Calculated properties

| compound | space group | system | measured | method | remark | result |
|---|---|---|---|---|---|---|
| molybdenum diarsenide | C2/m, no. 12 | - | - | revTPSS | - | density of states within about 0.2 eV of the Fermi energy 0.350 states/eV per atom |
| C54 titanium disilicide | - | -0.75% [100] uniaxial strain | - | PBE | - | density of states within about 0.2 eV of the Fermi energy 0.379 states/eV per atom; energy relative to the unstrained structure 0.794 meV atom⁻¹; σ_uniaxial (tensile > 0) -2.177 GPa |
| lithium hexafluoroplatinate(IV) | P42/mnm, no. 136 | (001)-plane biaxial strain: +2% | unstrained Li2PtF6 (P42/mnm): volume 10.93 Å³/atom (150 K, diffraction) | PBEsol | - | mean atomic volume 11.3 Å³/atom |
| LaYCuS4 | I4mm, no. 107 | at 20 GPa | - | PBEsol | - | mean atomic volume 16.8 Å³/atom |
| NaAgO | F-43m, no. 216 | - | - | r2SCAN | doubtful | lowest zone-center optical phonon frequency (negative if imaginary) 138.3 cm⁻¹ |
| Ba2VCrO6 | P4/mmm, no. 123 | - | - | PBEsol | - | formation energy from the elements -2.61 eV per atom |
| LiBiO3 | R-3c | - | - | WC | doubtful: it includes the strain energy of another functional's geometry | formation energy from the elements -1.11 eV per atom |
| MoNbCN | R3m, no. 160 | - | - | LDA (VWN) | - | density of states within about 0.2 eV of the Fermi energy 0.395 states/eV per atom |
| HfZrN2 | P4/nmm | - | - | PBE | - | bulk modulus B 256 GPa |
| PtPd2NiSi4 | Pm, no. 6 | (001)-plane biaxial strain: +1.5% | - | PBEsol | - | longest Si bond length in the first coordination shell 2.890 angstrom; ε⊥ (normal to the (001) plane) -1.560 % |
| ScGaAlN3 | I4mm | -1% biaxial strain in the (001) plane | - | revPBE | - | orientationally averaged effective hole mass (harmonic average) 0.323 m0; energy relative to the unstrained structure 2.490 meV atom⁻¹; average in-plane normal stress (+ tensile, − compressive) -3.611 GPa |
| SnPbSSe | - | free-standing 2D crystal, biaxial strain ε∥ = +0.75% | - | PET-MAD-S 1.6 (machine-learned potential) | - | energy relative to the unstrained structure 0.716 meV atom⁻¹; mean in-plane 2D stress (positive = tensile) 0.321 N/m |
| cubic NaAsF6 | Fm-3m | on the lattice of NaPF6 | - | PBEsol | doubtful | orientationally averaged effective hole mass (harmonic average) 4.370 m0 |
| ordered HfS1.2Se0.8 | P3m1, no. 156 | (0001)-plane biaxial strain: +1% | - | PBE+D3(BJ) | - | ε⊥ (normal to the (0001) plane) -0.408 % |
| PtAl2 | Fm-3m | on the lattice of PtIn2 | - | PBE | - | density of states within about 0.2 eV of the Fermi energy 0.473 states/eV per atom; mean carrier speed at the Fermi energy 9.068 10⁵ m/s |
| PtPdGeSi | Pm, no. 6 | - | - | LDA | - | formation energy from the elements -0.60 eV per atom |
| Ba2ScRuO6 | Fm-3m | - | a = 8.121 Å (powder, combined neutron and synchrotron X-ray Rietveld refinement) | PBEsol | - | D_calc 6.433 g/cm3; mean nearest-neighbour (NN) spacing 2.154 angstrom; cell parameter a 8.110 angstrom; mean Sc-site bond distance (CN = 6) 2.097 angstrom |
| CoRh | P4/mmm | - | - | SCAN | - | net magnetic moment μ 1.04 μB/atom |
| Ba2ZrSnO6 | C2/m, no. 12 | constrained to the Pb2ZrSnO6 lattice | unstrained BaZr0.5Sn0.5O3 (alloy, Pm-3m): band gap 4.2 eV (UV-vis diffuse reflectance at room temperature) | HSE06@PBE | - | calculated E_gap 5.37 eV |
| Hf4PtS8TeSe | - | free-standing 2D crystal, biaxial strain ε∥ = +0.75% | - | HSE06@PBE | doubtful: the k-points may have missed a band edge, or a crossing of bands | calculated E_gap 0.74 eV |
| HfSnSe2Te2 | - | sheet, +4% uniaxial strain in its plane, at right angles to a shortest lattice vector, other dimensions held | - | PBE | - | mean nearest-neighbour (NN) spacing 2.737 angstrom; height difference Δz between the highest and lowest atoms 3.491 angstrom; shortest Se nearest-neighbour distance 2.579 angstrom; longest Se bond length in the first coordination shell 3.528 angstrom |
| HfCo2 | Fd-3m, no. 227 | - | - | PET-OMAD-S (machine-learned potential) | without LO-TO splitting | top zone-centre optical mode 323 cm⁻¹ |
| niobium(III) nitride | I41md, no. 109 | - | NbN (hexagonal epsilon-NbN, P63/mmc): bulk modulus 373.3 GPa (ceramic, 300 K, ultrasonic interferometry) | AM05 | - | bulk modulus B 344 GPa |
| Ga4Al2P3Sb3 | Pmm2, no. 25 | - | - | MACE-MPA-0+D3(BJ) (machine-learned potential) | - | mean atomic volume 24.0 Å³/atom |
| PtPdNi2Ge4 | Pm, no. 6 | - | - | PBE | - | mean atomic volume 15.3 Å³/atom |
| MoNb2N3 | Immm, no. 71 | - | - | PBE | - | density of states within about 0.2 eV of the Fermi energy 0.582 states/eV per atom |
| TiMoPt2Ni2 | C2/m, no. 12 | - | - | PBE | - | shortest Ti nearest-neighbour distance 2.697 angstrom; longest Ti bond length in the first coordination shell 2.823 angstrom |
| CoAl5 | P4/mmm | - | - | PBE | - | calculated E_gap 0.00 eV |
| ZrNbNi2 | Pm, no. 6 | - | - | r2SCAN | doubtful: it includes the strain energy of another functional's geometry | formation energy from the elements -0.26 eV per atom |
| zinc-blende ZnSe | - | - | volume 22.76 Å³/atom (diffraction) | vdW-DF-C09 | - | mean atomic volume 22.5 Å³/atom |
| 3C-metallic silver | - | - | volume 17.05 Å³/atom (293 K, diffraction) | r2SCAN | - | mean atomic volume 17.4 Å³/atom |
| InTlAlAs3 | Cm, no. 8 | - | - | PET-OMat-S (machine-learned potential) | without LO-TO splitting | top zone-centre optical mode 321 cm⁻¹ |